Computed values

| Compound | Symmetry | Case | experimental value | Theory | Remark | Volume [Å³ per atom] |
|---|---|---|---|---|---|---|
| B20 CoSi | No. 198 | - | - | GFN1-xTB (tight binding) | - | 11 |
| Al3 Fe1 Ga3 Hg2 | No. 189 | - | - | r2SCAN | doubtful | 17 |
| Ge1 Ni2 Pd3 Si4 | No. 38 | - | - | r2SCAN | - | 14 |
| Cu2 In3 Ti3 | No. 189 | +1.6% biaxial strain in the (0001) plane | - | r2SCAN | doubtful | 18 |
| Ca1 Pd1 Sn2 | No. 63 | at 6 GPa | - | PET-OMat-S (machine-learned potential) | - | 22 |
| Bi1 Hf1 K1 O6 Ti1 | No. 216 | - | - | PBEsol | - | 13 |
| Cu2 Se5 Sn1 Sr2 | No. 12 | - | - | PBEsol | - | 23 |
| HfTiFe3Sb2 | Cm | R3m order | - | HSE06 | - | 15 |
| Fe6 Ge4 Si2 Ti1 | No. 191 | -1.5% uniaxial strain along [1-100] | - | r2SCAN | doubtful: this method may have relaxed the cell to another structure than the given one | 13 |
| S5 Se1 Te1 Zn7 | No. 160 | - | - | PET-OMat-S (machine-learned potential) | - | 22 |
| Ba1 O6 Ru1 Sr1 Ti1 | No. 216 | - | - | PET-OMat-S (machine-learned potential) | - | 13 |
| Hg8 Pt1 | No. 139 | - | - | HSE06 | - | 22 |
| Mo1 O12 Y6 | No. 148 | - | - | r2SCAN+D3(BJ) | - | 13 |
| Hf1 Pt2 S2 Se4 | No. 156 | - | - | HSE06+D3 | - | 22 |
| La1 Sb2 | No. 129 | - | - | PBEsol | - | 29 |
| ordered RbCuS₀.₅Te₀.₅ | No. 38 | +1.5% uniaxial strain along [010] | - | HSE06 | - | 36 |
| As3 Ga6 P2 Sb1 | No. 8 | - | - | PET-MAD-S 1.6 (machine-learned potential) | - | 23 |
| F6 N1 Nb1 O2 | No. 12 | at 1 GPa | - | vdW-DF-cx | - | 12 |
| Cl1 F6 K1 | No. 166 | -0.8% biaxial strain in the (11-20) plane | - | PET-MAD-S 1.6 (machine-learned potential) | - | 15 |
| PdCuGa2 | P4/mmm | - | - | HSE06 | - | 14 |
| TiGeO4 | I-4m2 | - | - | PBEsol | - | 11 |
| Ag1 Cs1 F6 Li1 | No. 163 | - | - | PET-MAD-S 1.6 (machine-learned potential) | - | 18 |
| Rh3Zn2Sb | P-3m1 | -2.4% uniaxial strain along [11-20] | - | LDA | - | 14 |
| Al1 B1 N2 | No. 115 | - | - | PET-OMat-S (machine-learned potential) | - | 8 |
| Nb3 Pt2 | No. 194 | - | - | MS0 | - | 19 |
| In2 Ni1 Pd1 | No. 25 | -0.5% biaxial strain in the (001) plane | - | PBEsol | - | 16 |
| Al2 C1 Si1 | No. 166 | - | - | MACE-MPA-0 (machine-learned potential) | - | 14 |
| post-aragonite CaCO₃ | - | at 8 GPa | CaCO3 (R-3c) at ambient pressure: volume 12.23 Å³/atom (298 K, diffraction) | PBEsol | - | 9 |
| Mo2 S8 Ti1 | No. 164 | at 2 GPa | - | rev-vdW-DF2 | - | 22 |
| HfSc2Pt2Ag3 | Amm2 | at 10 GPa | - | HSE06 | - | 18 |
| CoPS | P213 | - | - | WC | - | 13 |
| Mg2AlSi2 | Immm | - | - | GAM | doubtful: it relaxed to a cell whose proportions differ from the given one's by over 8% | 16 |